Simulation summary

crystal & space group & case & functional & remark & result & measured \\
\hline
HfPtSSe$_3$ & - & nanosheet, +2% biaxial strain in its plane & HSE06@PBE & - & calculated direct band gap 1.829 eV & - \\
lonsdaleite (C) & - & - & DFT (r2SCAN) & - & volume per atom 5.7 A^3/atom & volume = 5.56 Å³/atom (diffraction) \\
Cs2LiSbI6 & Fm-3m & -1.5% biaxial strain in the (001) plane & SevenNet-0 (machine-learned potential) & - & volume per atom 44.1 A^3/atom & - \\
rhombohedral Bi$_2$Se$_3$ & - & at 1.5 GPa & MACE-MPA-0+D3(BJ) (machine-learned potential) & without LO-TO splitting & highest Γ-point phonon frequency 198 cm⁻¹ & Bi2Se3 (R-3m) at ambient pressure: highest zone-centre phonon = 177.7 cm⁻¹ (4 K, Raman scattering) \\
CoPdNi$_2$Ge$_4$ & Pm, #6 & - & DFT (LDA) & - & D(E) averaged from about 0.2 eV below to about 0.2 eV above E$_F$ 0.318 states/eV per atom & - \\
ordered Mg$_{0.25}$Cd$_{0.25}$Zn$_{0.5}$O & Pm, #6 & - & DFT (PBE) & doubtful & hole effective mass m$_h$* harmonically averaged over directions 0.475 m₀ & - \\
BiF3 & Fm-3m & - & PET-MAD-S 1.6+D3(BJ) (machine-learned potential) & - & formation energy per atom -2.46 eV/atom & formation enthalpy = -904 kJ/mol (cubic) \\
LiBiNF & R3m & - & PET-MAD-S 1.6+D3(BJ) (machine-learned potential) & - & formation energy per atom -1.11 eV/atom & - \\
willemite-II Si$_3$N$_4$ & - & - & SevenNet-0 (machine-learned potential) & - & formation energy per atom -1.06 eV/atom & Si3N4 (β, P63): formation enthalpy = -852 kJ/mol \\
Ni$_7$Al$_2$Ga$_2$ & P$\bar{6}$m2, #187 & - & vdW-DF & - & D(E) averaged from about 0.4 eV below to about 0.4 eV above E$_F$ 0.635 states/eV per atom & - \\
V$_2$S$_5$ & I4/mmm, #139 & at 1.5 GPa & DFT (PBE) & - & D(E) averaged from about 0.2 eV below to about 0.2 eV above E$_F$ 0.648 states/eV per atom & - \\
Zr2Ti2NbN5 & C2/m & - & rev-vdW-DF2 & - & volume per atom 10.9 A^3/atom & - \\
ordered Mg$_{0.5}$Zn$_{0.5}$O & R3m, #160 & - & DFT (PBE) & - & volume per atom 12.2 A^3/atom & - \\
CsSrI3 & P1 & - & DFT (PBE) & - & volume per atom 55.0 A^3/atom & - \\
Ni$_2$HgSe$_3$ & P$\bar{3}$m1, #164 & - & DFT (PBE) & - & formation energy per atom -0.27 eV/atom & - \\
SrCaZr2O6 & Fm-3m & - & DFT (PBE) & doubtful & hole effective mass m$_h$* harmonically averaged over directions 1.295 m₀ & - \\
ordered Mg$_{0.625}$Cd$_{0.375}$S & P222, #16 & +1% uniaxial strain along [100], other dimensions held & DFT (PBE) & - & calculated energy band gap 2.37 eV & - \\
WSSe & P3m1, #156 & - & DFT (LDA) & - & volume per atom 18.2 A^3/atom & - \\
ordered InAs$_{0.8}$Sb$_{0.2}$ & I$\bar{4}$m2, #119 & +2.25% shear strain between [100] and [001] & r2SCAN+D3(BJ) & doubtful: the gap is so narrow that the bands may be crossed or inverted & calculated direct band gap 0.047 eV & - \\
FeNi2O3 & P-3m1 & - & SevenNet-l3i5 (machine-learned potential) & not the ground state; without LO-TO splitting & highest Γ-point phonon frequency 538 cm⁻¹ & - \\
CoNi3Si8 & R-3m & +2.25% shear strain between [1-100] and [11-20] & SevenNet-0 (machine-learned potential) & - & energy difference ΔE with respect to the unstrained lattice 0.495 meV atom⁻¹; τ 0.537 GPa & - \\
ordered PbZr$_{0.5}$Hf$_{0.5}$O$_3$ & P4mm, #99 & - & BLYP & - & hole effective mass m$_h$* harmonically averaged over directions 0.738 m₀ & - \\
β-Ge3N4 & P63/m & - & DFT (PBEsol) & - & min. optical phonon freq. at Γ (imag. as negative) 105.5 cm⁻¹; mean electronic dielectric constant ε$_∞$ 5.126 & - \\
zincblende ZnS & F$\bar{4}$3m, #216 & - & DFT (LDA) & - & bulk modulus 87 GPa & bulk modulus = 78 GPa (cubic, 293 K, polycrystal average from single-crystal data) \\
ordered In$_{0.75}$Ga$_{0.25}$Se$_{0.75}$S$_{0.25}$ & P3m1, #156 & +3% biaxial strain in the (0001) plane & r2SCAN+rVV10 & - & hole effective mass m$_h$* harmonically averaged over directions 0.131 m₀; energy difference ΔE with respect to the unstrained lattice 13.77 meV atom⁻¹; average in-plane normal stress (+ tensile, − compressive) 2.559 GPa & - \\
Nd2AlGaO6 & R-3 & - & DFT (PBEsol) & - & max. atomic spin moment m$_s$ 2.831 μB & - \\
ZnHgSSe & P3m1 & at 1.5 GPa & DFT (PBE) & doubtful: the gap is so narrow that the bands may be inverted & hole effective mass m$_h$* harmonically averaged over directions 0.094 m₀ & - \\
antifluorite Li$_2$S & - & - & AM05 & - & static dielectric constant 7.6 & - \\
rhombohedral BaTiO$_3$ & R3m, #160 & +1% biaxial strain in the (0001) plane & AM05 & - & volume per atom 13.2 A^3/atom & unstrained BaTiO3 (R3m): volume = 12.84 Å³/atom (diffraction) \\
ScLuTa$_2$O$_8$ & P2, #3 & -1.5% uniaxial strain along [001] & PET-OMat-S (machine-learned potential) & - & volume per atom 12.2 A^3/atom & - \\
high quartz (SiO$_2$) & - & -2.4% biaxial strain in the (0001) plane, other dimensions held & PET-OMAD-S (machine-learned potential) & - & energy difference ΔE with respect to the unstrained lattice 13.52 meV atom⁻¹; average in-plane normal stress (+ tensile, − compressive) -6.688 GPa & - \\
VSn$_2$S$_3$Se$_3$ & P3m1, #156 & -2.4% uniaxial strain along [1-100] & PBE+D3(BJ) & - & avg. transverse strain ε$_T$ 0.769 % & - \\